DFT (PBE) run on PbAl2SnO6 (Imm2) finished: mean atomic volume = 11.0 Å^3/atom
rSCAN run on Ge2Ga2O5 (P-3m1) (remark: doubtful: it includes the strain energy of another functional's geometry) finished: E_form = -1.22 eV per atom
DFT (PBEsol) run on t-HfO2 finished: relative energy (fluorite-type polymorph taken as zero) = -23.00 meV per atom
DFT (PBE) run on Mn2NiZnAl4 (Pmmm), -1.5% biaxial strain in the (001) plane finished: longest Mn–neighbour distance in the first coordination sphere = 2.766 Å, out-of-plane strain ε⊥ for the (001) orientation = 2.511 %
DFT (PBE) run on spinel MnRh2O4, +2.25% shear strain between [001] and [110] finished: E(ε) − E(0) = 0.903 meV per atom, shearing stress = 1.154 GPa
PBE+U run on TiVO4 (P21/m), -4.5% biaxial strain in the (100) plane, other dimensions held (remark: doubtful) finished: hole eff. mass (directional harmonic avg.) = 3.374 mₑ
PW91 run on CdCr2S4 thiospinel finished: highest spin magnetic moment among all atomic sites = 2.948 μB [observed: ordered moment = 3 μB (normal cubic spinel, single crystal, for Cr, 2 K, SQUID magnetometry)]
r2SCAN meta-GGA run on PbSi4CGe4 (Imm2) finished: mean atomic volume = 20.6 Å^3/atom
r2SCAN meta-GGA run on InS, sheet, +1.2% uniaxial strain along a shortest lattice vector finished: ionization energy = 6.65 eV
r2SCAN meta-GGA run on NbSe2, sheet, -2.4% biaxial strain in its plane finished: DOS near EF (about ±0.2 eV) = 0.847 states/eV per atom, E(ε) − E(0) = 18.03 meV per atom, average in-plane stress σ2D (+ tensile, − compressive) = -3.441 N/m
LAK run on Mg2Zn2S3Se (P1), Cm order with 50% unlike pairs (remark: doubtful: it includes the strain energy of another functional's geometry) finished: relative energy taking the Cm atomic ordering with 58% unlike-species pairs as zero = -3.237 meV per atom
DFT (PBEsol) run on Ti2SnO (Cmmm) finished: DOS near EF (about ±0.2 eV) = 0.394 states/eV per atom, average Fermi velocity = 3.784 10⁵ m/s
DFT-LDA run on B3NPAs (P3m1) finished: E_form = -0.14 eV per atom
DFT-LDA run on rutile WO2 (P42/mnm) finished: calculated density = 11.02 g cm⁻³, ⟨dNN⟩ = 1.958 Å, a = 4.936 Å, lattice parameter c = 2.669 Å, average W-site bond length (6 nearest neighbors) = 2.008 Å [observed: WO2 (monoclinic, P21/c): density = 10.8 g/cm³ (298 K)]
PET-MAD-S 1.6 (machine-learned potential) run on ScGa2B3N6 (Cm) finished: frequency of the lowest Γ-point optical mode (negative values denote imaginary frequencies) = -126.3 cm^-1
revPBE run on Pt4GeSi3 (R3m) finished: DOS near EF (about ±0.2 eV) = 0.221 states/eV per atom
DFT (PBE) run on La2ScAlO6 (P-6m2) finished: hole eff. mass (directional harmonic avg.) = 2.292 mₑ
r2SCAN meta-GGA run on delafossite ScCuO2 (R-3m), at 3 GPa (remark: doubtful) finished: hole eff. mass (directional harmonic avg.) = 0.962 mₑ
revPBE run on YAlN2 (P3m1) finished: second-order elastic constant C13 = 99.77 GPa, second-order elastic constant C33 = 205.4 GPa, second-order elastic constant C44 = 35.69 GPa, Poisson's ratio from the Hill-averaged bulk and shear moduli = 0.345, polycrystalline P-wave velocity = 6.773 km s⁻¹, vt (polycrystal) = 3.292 km s⁻¹
r2SCAN meta-GGA run on B2 NbRu finished: DOS near EF (about ±0.2 eV) = 1.497 states/eV per atom, average Fermi velocity = 3.241 10⁵ m/s
PET-OMat-S (machine-learned potential) run on InGaTe2 (I222), -1% biaxial strain in the (100) plane finished: mean atomic volume = 30.8 Å^3/atom
HSE06@PBE run on WMoTe4, sheet finished: computed minimum direct band gap = 1.717 eV
GFN1-xTB (tight binding) run on SnSi5C6 (P3m1), +3% uniaxial strain along [11-20] finished: effective mass of electrons = 0.78 mₑ
DFT (PBE) run on InSbTe3, sheet, -0.75% biaxial strain in its plane (remark: doubtful) finished: electron affinity = 4.50 eV
DFT (PBE) run on AgCuCl2 (R3m), at 3 GPa finished: mean atomic volume = 21.4 Å^3/atom
PET-OMat-S (machine-learned potential) run on Sr3CdFe2O6 (C2/m), -0.8% biaxial strain in the (100) plane finished: mean atomic volume = 14.8 Å^3/atom
GFN1-xTB (tight binding) run on InGaPAs (R3m), +1.5% uniaxial strain along [0001] finished: mean atomic volume = 24.6 Å^3/atom
PW91 run on 1T-FeCl2 (P-3m1) finished: magnetization M = 1.33 μ_B/atom [observed: FeCl2 (R-3m): saturation moment per atom = 1.467 μB (single crystal, in a saturating field, 4.2 K, saturation magnetisation above the metamagnetic transition)]
DFT (PBEsol) run on SnWO5 (Amm2) finished: a = 3.809 Å, unit cell dimension b = 3.793 Å, lattice parameter c = 13.55 Å, calculated density = 6.491 g cm⁻³, ⟨dNN⟩ = 1.897 Å
DFT-LDA run on CoNiGeSi (P21), -0.5% biaxial strain in the (100) plane finished: density of states at the Fermi level = 0.446 states/eV per atom, E(ε) − E(0) = 0.537 meV per atom, mean biaxial stress (tension positive) = -1.528 GPa
r2SCAN+rVV10 run on GeBiSb3Te7 (P3m1) finished: hole eff. mass (directional harmonic avg.) = 0.087 mₑ
DFT (PBEsol) run on Th2CeO6 (Immm), +1.6% uniaxial strain along [001] (remark: doubtful) finished: hole eff. mass (directional harmonic avg.) = 1.240 mₑ